DFT results

Experimentally, In (I4/mmm) has a C11 of 45.1 GPa (bct, single crystal, 300 K), a C12 of 39.5 GPa (single crystal, 293 K), a C13 of 41.51 GPa (tetragonal, single crystal, 300 K, adiabatic), a C33 of 45.2 GPa (body-centered tetragonal, single crystal, 298 K, adiabatic), a C44 of 6.55 GPa (single crystal, 293 K) and a C66 of 12.1 GPa (body-centered tetragonal, single crystal, 298 K, adiabatic).
Task: estimate the HSE06+D3 result for body-centered tetragonal In (remark: in the listed cell's axes, as a mean over any domains of the calculated Fm-3m structure; from a calculation that gave no moduli).
Answer: elastic constant C11 59.3 GPa, elastic constant C12 39.7 GPa, elastic constant C13 51.2 GPa, elastic constant C33 47.8 GPa, elastic constant C44 9.8 GPa and elastic constant C66 -1.7 GPa

Q: What does r2SCANh give for LiEuPSe4 (Ama2)?
A: The formation energy is -1.09 eV/atom.

Q: What does PBEsol+U give for 6H-B Ba3NiO9Sb2 (geometry optimized with r2SCAN) (remark: on the structure from r²SCAN, of the electrons alone, at long wavelengths)?
A: The refractive index is 2.19 and the birefringence is 0.0518.

As measured, NaO3Os (Pnma) has a band gap of 0.1 eV (extrapolated to 0 K, by optical conductivity).
Task: estimate the BEEF-vdW result for perovskite NaO3Os.
Answer: calculated band gap 0.28 eV

Measurements on P4S3 (Pnma) find a volume of 24.29 Å³/atom (diffraction).
Task: estimate the PBE result for alpha-P4S3 (remark: it relaxed far from the starting structure).
Answer: volume 34.7 Å³/atom

Experiment gives FeSe2 (Pnnm) a volume of 16.61 Å³/atom (diffraction).
Q: What does revPBE give for marcasite-type FeSe2 (Pnnm)?
A: The volume is 16.9 Å³/atom.

Task: estimate the QSGW result for normal spinel Al2MgO4 (geometry optimized with r2SCAN).
Answer: calculated least direct gap 10.26 eV

When As2Te3 (C2/m) is measured, the volume is 28.25 Å³/atom (diffraction).
Task: estimate the revPBE result for alpha-As2Te3 (remark: it relaxed far from the starting structure).
Answer: volume 46.1 Å³/atom

When Nb2O7Sr2 (Cmc21) is measured, the refractive index is 2.17 (at 589 nm, greatest principal value).
Q: What does RPBE give for layered perovskite Nb2O7Sr2 (Cmc21) (remark: of the electrons alone, at long wavelengths)?
A: The refractive index is 2.11 and the birefringence is 0.166.

Task: estimate the RPA result for Ca2CuO3 (Immm) (structure optimized with r2SCAN+U) (remark: Reuss's bound; only a stand-in for this quantity).
Answer: bulk modulus 118 GPa

Experimentally, CeO4P (P21/c) has a volume of 12.50 Å³/atom (diffraction).
Task: estimate the optB86b-vdW result for monazite CeO4P.
Answer: volume 12.6 Å³/atom

Task: estimate the vdW-DF-cx result for NaP2S6Yb (P-1).
Answer: volume 21.7 Å³/atom

Q: What does HSEsol give for YAG (Y3Al5O12) (Ia-3d) (remark: the highest polar mode's)?
A: The TO phonon at Γ is 805 cm⁻¹.

When I6TeTl2 (P21/c) is measured, the optical gap is 1.47 eV (optical).
Task: estimate the PBE+D3 result for I6TeTl2 (P21/c).
Answer: calculated least direct gap 1.58 eV

Experimentally, EuO (Fm-3m) has a Debye temperature of 350 K (single crystal, from elastic constants, from ultrasonic elastic constants at 78 K).
Q: What does r2SCANh give for EuO (Fm-3m)?
A: The Debye temperature is 357 K.

Task: estimate the r2SCAN+D3 result for jacobsite (Fe2MnO4) (remark: D3 may have made this false).
Answer: elastic constant C33 228 GPa, elastic constant C44 81.2 GPa and elastic constant C66 81.2 GPa

When B6O (R-3m) is measured, the bulk modulus is 230 GPa (polycrystal).
Task: estimate the r2SCAN0 result for α-B6O.
Answer: bulk modulus 247 GPa

As measured, SSr (Fm-3m) has a volume of 27.14 Å³/atom (diffraction).
Q: What does r2SCAN0 give for rock salt SSr?
A: The volume is 27.4 Å³/atom.

Task: estimate the PBE0 result for Sr3Cr2O8 (R-3m).
Answer: spin moment of Cr 0.75 μB

Task: estimate the PBEsol result for Cs2CuNbSe4 (Fddd).
Answer: formation energy -0.97 eV/atom

Task: estimate the HSEsol result for MgO5Te2 (Pbcn).
Answer: electronic permittivity 4.01

Experiment gives PrB6 (Pm-3m) a volume of 10.00 Å³/atom (diffraction).
Task: estimate the r2SCAN+D4 result for PrB6 (Pm-3m).
Answer: volume 10.1 Å³/atom

In the lab, Ca2O7Ta2 (Fd-3m) shows a volume of 12.67 Å³/atom (diffraction).
Task: estimate the RPBE result for Ca2O7Ta2 (C2).
Answer: volume 13.6 Å³/atom

In experiments on Ca2Fe2O5 (Pnma), the formation enthalpy is -511.3 kcal/mol (298 K).
Task: estimate the revPBE+D3 result for Ca2Fe2O5 (Pnma).
Answer: formation energy -2.08 eV/atom

As measured, Cd3Cs2Te4 (Ibam) has a band gap of 2.45 eV (direct).
Task: estimate the DD-RSH-CAM with spin-orbit coupling result for Cd3Cs2Te4 (Ibam) (structure from r2SCAN with the rVV10 vdW correction).
Answer: calculated least direct gap 2.80 eV

When AlO3Y (Pnma) is measured, a = 3.68 Å (perovskite, cubic or pseudocubic cell, on the paper's own axes).
Task: estimate the revPBE+D3 result for AlO3Y (Pnma).
Answer: lattice constant a 5.337 Å, lattice constant b 7.389 Å and lattice constant c 5.180 Å

Experimentally, CdGeLi2S4 (Pmn21) has a = 7.737, b = 6.85, c = 6.369 Å (296 K, diffraction, on the paper's own axes).
Q: What does r2SCANh give for CdGeLi2S4 (Pmn21)?
A: The lattice constant a is 7.758 Å, the lattice constant b is 6.853 Å and the lattice constant c is 6.394 Å.

Measurements on Cr2O12S3 (R-3) find a formation enthalpy of -695.7 kcal/mol (298 K).
Q: What does MS2 give for Cr2O12S3 (R-3)?
A: The formation energy is -1.64 eV/atom.

Measurements on Mo (Im-3m) find a = 3.147 Å (bcc, high-purity compact metal).
Q: What does r2SCANh give for Mo (Im-3m)?
A: The lattice constant a is 3.145 Å.

Experiment gives WCl6 (R-3) a = 6.088, c = 16.68 Å (α).
Task: estimate the HSE06+D3 result for WCl6 (R-3).
Answer: lattice constant a 6.067 Å and lattice constant c 16.656 Å

Task: estimate the r2SCAN result for B8Na2O13 (P21/c).
Answer: lattice constant a 8.364 Å, lattice constant b 17.773 Å, lattice constant c 6.496 Å and cell angle β 97.14 degrees

Q: What does SCAN give for BiO12Pb3V3 (Cc)?
A: The lattice constant a is 10.758 Å, the lattice constant b is 15.212 Å, the lattice constant c is 9.311 Å and the cell angle β is 125.32 degrees.